First-principles data

compound	symmetry	theory	atomic volume [Å^3/atom]	measured
orthorhombic stannous selenide	Pnma, #62	r2SCAN+rVV10	27	SnSe (Fm-3m): volume = 27.27 Å³/atom (diffraction)
Tl2Ti4O9	C2/m, #12	r2SCAN	14	volume = 13.78 Å³/atom (diffraction)
aluminium monosulfide (AlS)	P63/mmc, #194	r2SCAN+rVV10	22	-
Sr2RuH4	P4/mmm	r2SCAN	15	-
K2TeO3	P-3	r2SCAN	20	volume = 20.11 Å³/atom (diffraction)
AlReO4	P2/c, #13	r2SCAN	10	-
hafnium lead carbide (Hf2PbC)	P63/mmc, #194	r2SCAN	18	-
MgHgIn	I4mm	r2SCAN	23	-